First-principles data

- Co2Cu3Pt2 (space group R3m): GGA-PBEsol net magnetization 0.5 μ_B/atom
- NiO (space group Fm-3m), no spin: GGA-PBEsol mean atomic volume 9 Å^3/atom; vs observed: NiO (Fm-3m): volume = 9.08 Å³/atom (diffraction)
- Al2CaS4 (space group I422), uniaxially strained by -1.6% along [100]: GW (G0W0 from r2SCAN) theoretical minimum direct energy gap 5.624 eV; vs observed: unstrained Al2CaS4 (Fddd): band gap = 4.83 eV (single crystal, 13 K, optical absorption)
- GeSnC (space group Imma): r²SCAN (remark: doubtful: the cells may differ in a second way, such as a distortion that only some of them made, so their differences needn't come from the stated change) electronic DOS in a window of about ±0.4 eV centered on the Fermi energy 0.247 states/eV per atom
- HfNbTe4 (space group P-3m1): r2SCAN+rVV10 electronic DOS in a window of about ±0.4 eV centered on the Fermi energy 0.431 states/eV per atom
- Au6NbZn (space group P4/mmm): HSE lowest zone-centre optic mode frequency (negative when imaginary) -32.77 cm-1
- As2SSe3Sr (space group P1), P1 ordered phase, 54% dissimilar pairs: HSE theoretical E_gap 1.8 eV
- Pb2Cd2SeTe3 (space group I4/mmm): r2SCAN-L electronic DOS in a window of about ±0.2 eV centered on the Fermi energy 0.234 states/eV per atom
- Sc3ZnO (space group Cmcm): GGA-PBEsol mean atomic volume 16 Å^3/atom
- PtCuAl2 (space group Imm2): optB88-vdW electronic DOS in a window of about ±0.2 eV centered on the Fermi energy 0.340 states/eV per atom, average Fermi velocity 7.749 10⁵ m/s
- HgPbSeTe (space group P4mm): r²SCAN E_form -0.3 eV per atom
- GaLiSe4Sn (space group C2): TPSS theoretical E_gap 1.7 eV